Simulation summary

Formula  Space group  System  Method  Theoretical band gap [eV]  lab value
monoclinic Cd3Sc3Sb3SeS2  Cm  in the Cd3Sc3As3SeS2 lattice  HSE  0.71  -
cubic LiPdP  F-43m  in the CuPdP lattice  HSE  0.00  -
monoclinic K2S2O5  P2_1/m  biaxially strained by -1.5% in the (001) plane  HSE  4.90  -
fluorite-type CoSi2  Fm-3m  shear strain of +6.75% between the [110] and [001] directions  HSE  0.00  -
monoclinic Zn2Sb2O7  C2/c  -  HSE  3.41  -
tetragonal TaP  I4_1md  biaxially strained by -0.8% in the (001) plane  HSE  0.00  unstrained TaP (I41md): band gap 0 eV (metallic, no gap)
monoclinic LiC2O2  C2/m  biaxially strained by +1% in the (010) plane  HISS  4.20  -
triclinic Po3Se2S4  P1  -  r2SCANh  1.52  -